Calculated properties

H6LiSrTi (F-43m, No. 216), Ni atom occupying a Li lattice site, site fraction 1/4 by HSEsol (remark: doubtful) → calculated largest energy gap near the Fermi level 1.653 eV, M_tot per cell 7 μ_B, largest on-site spin moment 1.364 μ_B
AlBN2(010) (Pmc2_1, No. 26), film 5.0 angstroms in thickness by PBEsol → IP 6.11 eV
ClO3Rb(11-20) (R3m, No. 160), film 12.1 angstroms in thickness by PBE → IP 6.34 eV
IrNbTa2 (Fm-3m, No. 225), Hf atom occupying a Nb lattice site, site fraction 1/8 by PET-MAD-S 1.6 (machine-learned potential) → energy of substitution 0.74 eV
C2NbTa(11-20) (P-6m2, No. 187), film 7.4 angstroms in thickness by revPBE → density of states within about 0.2 eV of the Fermi energy 0.534 states/eV per atom
O4SiSn(010) (P2_12_12, No. 18), film 9.8 angstroms in thickness by LDA → IP 7.39 eV
Hf4S16Ti3Zr (P-3m1, No. 164) by PBE+D3(BJ) → C44 13.96 GPa, highest zone-center phonon frequency of the computed cell 353.4 cm⁻¹
ilmenite-type lithium metaarsenate, Cl atom occupying an O lattice site, site fraction 1/24 by mBJ → M_tot per cell 1 μ_B, largest on-site spin moment 0.320 μ_B
TiB (Pnma), neutral H interstitial, 32-atom cell, B-rich by r2SCAN → defect formation energy -0.35 eV
PtSSe, two-dimensional (2D) nanosheet by PBE (remark: doubtful) → IP 6.13 eV
lithium gallate(001) (P4_12_12, No. 92), film 4.8 angstroms in thickness by PBEsol → IP 6.13 eV
AuClCsI2 (I4/mmm, No. 139) by PBEsol → directional harmonic mean hole mass ⟨1/mh*⟩⁻¹ 0.132 mₑ, highest zone-center phonon frequency of the computed cell 325.6 cm⁻¹
rutile HfO2 (P42/mnm), (001) surface, 8.0 Å film by HSE06@PBE → calculated E_gap 4.77 eV; vs observed: bulk HfO2 (amorphous): band gap = 5.7 eV (electron energy loss spectroscopy)
carbon (R-3m, No. 166), two-dimensional (2D) nanosheet, 3-layer by LDA (remark: doubtful) → electron work function 4.60 eV; vs observed: C (graphene, P63/mmc): work function = 4.6 eV (monolayer)
S4SnZr (P2/m, No. 10) by HSE06 → calculated E_gap 0.78 eV
Ba5Si3 (P4/ncc, No. 130), neutral Si vacancy (next to 9 Ba), 32 atoms/cell by r2SCAN → mean outward relaxation of the nearest neighbours around the defect 0.116 Å, maximum host-atom displacement 0.138 Å
Cd4SSe2Te (Pm, No. 6), neutral Cd vacancy (site 3 of 4), 32 atoms/cell by PBE (remark: doubtful: the moment doesn't fit the electron count, so bands are partly filled on this k-mesh) → calculated largest energy gap near the Fermi level 0.584 eV, calculated E_LUMO − E_HOMO 0.000 eV
BiSSbTe2 (R3m, No. 160), two-dimensional (2D) nanosheet, layer number N = 1 by PET-OMAD-S+D3(BJ) (machine-learned potential) → cleavage energy 0.91 J/m2
PtNiSi (I-4m2) by PBE → lattice parameter a 3.923 Å, lattice constant c 5.541 Å
CuTi, slab cut parallel to the (100) plane, approximately 8 Å thick, with Co on the outermost Cu sites by vdW-DF-cx → density of states within about 0.2 eV of the Fermi energy 1.121 states/eV per atom, spin polarization near EF -7.89 %, largest on-site spin moment 0.291 μ_B
Sn6Ge3PbSi2 (C2) by PET-OMat-S (machine-learned potential) → G_VRH 26.22 GPa, modulus of elasticity (Hill average) 65.24 GPa, highest zone-center phonon frequency of the computed cell 312.1 cm⁻¹, Sn2GeSi–Sn2GePb mixing energy (P-4m2 endmembers as reference) 7.117 meV per atom
Fe2PdPt(110) (Pmmm, No. 47), film 8.7 angstroms in thickness by PBEsol → electron work function 5.01 eV
C5Ti8 (R-3m, No. 166), Sc atom occupying a Ti lattice site (3-fold site), site fraction 1/16 by PBE → lattice parameter a 6.163 Å, lattice constant c 14.94 Å, average distance from the dopant site to its 3 nearest neighbors 2.252 Å, relative change in mean atomic volume 1.381 %
Al2AsP(11-20) (R3m, No. 160), film 5.9 angstroms in thickness by PET-OMat-S (machine-learned potential) → specific surface energy 0.82 J/m2